Calculated properties

Task: estimate the r²SCAN result for VTaO<sub>4</sub>F<sub>2</sub> (No. 4).
Answer: volume 14 A^3/atom

Task: estimate the r²SCAN result for sodium orthosilicate (Na<sub>4</sub>SiO<sub>4</sub>) (No. 114).
Answer: volume 12 A^3/atom
In the lab, Na4SiO4 (P-1) shows a volume of 12.71 Å³/atom (diffraction).

Q: What does r²SCAN give for Bi<sub>2</sub>SrKO<sub>6</sub> (No. 26)?
A: The volume is 15 A^3/atom.

Task: estimate the GGA-PBEsol result for TcMo<sub>4</sub>P<sub>5</sub> (No. 187).
Answer: volume 14 A^3/atom

Task: estimate the r²SCAN result for CeNi2Ge2 (P4/nmm) (no spin).
Answer: volume 16 A^3/atom

Q: What does r²SCAN give for cubic perovskite VSrO<sub>3</sub>?
A: The volume is 11 A^3/atom.
Experiment gives it a volume of 11.33 Å³/atom (diffraction).

Q: What does r²SCAN give for Sr2ZnSi2O7 (P-421m)?
A: The volume is 14 A^3/atom.

Task: estimate the GGA-PBE result for Sr2Ni3 (P-3m1).
Answer: volume 25 A^3/atom

Task: estimate the rev-vdW-DF2 result for Ac<sub>2</sub>PbI<sub>2</sub> (No. 166).
Answer: volume 44 A^3/atom

Q: What does r²SCAN give for PtZrSi (No. 216)?
A: The volume is 19 A^3/atom.
Experimentally, PtZrSi (Pnma) has a volume of 16.17 Å³/atom (295 K, diffraction).

Task: estimate the r²SCAN result for Cu<sub>4</sub>MgLu (No. 216).
Answer: volume 15 A^3/atom

Q: What does r²SCAN give for InFeRh<sub>2</sub> (No. 225)?
A: The volume is 15 A^3/atom.

Task: estimate the GGA-PBE result for AlB2-type scandium diboride.
Answer: volume 10 A^3/atom
Experimentally, it has a volume of 10.08 Å³/atom (diffraction).

Task: estimate the r²SCAN result for strontium diazenide (SrN<sub>2</sub>) (No. 139).
Answer: volume 15 A^3/atom

Task: estimate the GGA-PBE result for Hg5In5Sb6Te4 (P-4m2).
Answer: volume 37 A^3/atom

Task: estimate the r²SCAN result for LaNaTe<sub>2</sub> (No. 166).
Answer: volume 35 A^3/atom